crystal	space group	system	measured	method	result
orthorhombic PdNiGeSi	Pmn21	-	-	DFT (PBE)	lattice constant a 3.343 Å; lattice constant b 5.724 Å; lattice constant c 6.042 Å; density 7.636 g/cm³; mean distance to the nearest neighbour 2.407 Å; shortest distance between two atoms 2.357 Å
orthorhombic GaAlNAs	Pmm2	C-for-N substitution (CN), 25% C-doped	-	DFT (PBE)	lattice constant a 3.409 Å; lattice constant b 3.659 Å; lattice constant c 5.350 Å; mean distance from the doped site to its 4 nearest neighbours 2.004 Å; change in volume per atom 0.793 %
tetragonal ScTaO4	I41md	W-for-Ta substitution (WTa), 1 out of 6	-	DFT (PBEsol)	lattice constant a 6.722 Å; lattice constant c 6.261 Å; mean distance from the doped site to its 6 nearest neighbours 1.973 Å; change in volume per atom -0.295 %
monoclinic ZrTiPt2Si4	Pm	-	-	DFT (r2SCAN)	lattice constant a 4.781 Å; lattice constant b 3.634 Å; lattice constant c 7.251 Å; β of the conventional cell 90.51 °
C16 Zr2Ni	I4/mcm	Ti substituting for Zr, 1 in 16	-	DFT (PBE)	lattice constant a 6.478 Å; lattice constant c 5.217 Å; mean distance from the doped site to its 15 nearest neighbours 3.122 Å; change in volume per atom -1.138 %
rhombohedral GeP3	R-3m	-	a = 7.05, c = 9.932 Å (diffraction)	DFT (PBEsol)	lattice constant a 7.052 Å; lattice constant c 9.506 Å; density 4.029 g/cm³; mean distance to the nearest neighbour 2.296 Å; shortest distance between two atoms 2.240 Å
rhombohedral CdZn3S3Se	R3m	Au-for-Zn substitution (AuZn), 16.7% Au-doped	-	DFT (r2SCAN)	lattice constant a 7.914 Å; lattice constant c 9.720 Å; mean distance from the doped site to its 4 nearest neighbours 2.484 Å; change in volume per atom 1.414 %
MoRu3	P63/mmc	V substituting for Mo, 25% V	-	DFT (r2SCAN)	lattice constant a 5.448 Å; lattice constant c 4.309 Å; mean distance from the doped site to its 12 nearest neighbours 2.683 Å; change in volume per atom -0.928 %
trigonal SnSiGe2	P3m1	Sb-for-Ge substitution (SbGe) (site 1 of 6), 1 out of 18	-	DFT (PBE)	lattice constant a 4.209 Å; lattice constant c 20.57 Å; mean distance from the doped site to its 4 nearest neighbours 2.747 Å; change in volume per atom 1.758 %
tetragonal Hg4ZnTe5	I-4m2	-	-	DFT (PBE)	lattice constant a 4.641 Å; lattice constant c 32.80 Å; density 7.078 g/cm³; mean distance to the nearest neighbour 2.827 Å; shortest distance between two atoms 2.724 Å
enargite Cu3AsS4	-	-	a = 7.413, b = 6.44, c = 6.158 Å (diffraction, on the paper's own axes)	DFT (PBE)	lattice constant a 7.484 Å; lattice constant b 6.496 Å; lattice constant c 6.202 Å
NbWMoSi6	Fmm2	-	-	DFT (PBEsol)	lattice constant a 4.551 Å; lattice constant b 7.931 Å; lattice constant c 13.65 Å; density 7.295 g/cm³; mean distance to the nearest neighbour 2.614 Å; shortest distance between two atoms 2.605 Å
Nb2CSn MAX phase	-	B-for-C substitution (BC), 1 out of 8	-	DFT (PBEsol)	lattice constant a 3.233 Å; lattice constant c 13.77 Å; mean distance from the doped site to its 6 nearest neighbours 2.227 Å; change in volume per atom 0.295 %
MoNiSi	F-43m	Ge substituting for Si, 1 in 8	-	DFT (PBE)	lattice constant a 5.616 Å; mean distance from the doped site to its 4 nearest neighbours 2.470 Å; change in volume per atom 0.630 %
trigonal Li2FeP2S6	P312	Te-for-S substitution (TeS), 5.56% Te-doped	-	DFT (PBEsol)	lattice constant a 5.975 Å; lattice constant c 6.542 Å; mean distance from the doped site to its nearest neighbour 2.419 Å; change in volume per atom 2.996 %
PbSb2O6-type SrSb2O6	P-31m	-	a = 5.272, c = 5.366 Å	DFT (PBEsol)	lattice constant a 5.300 Å; lattice constant c 5.370 Å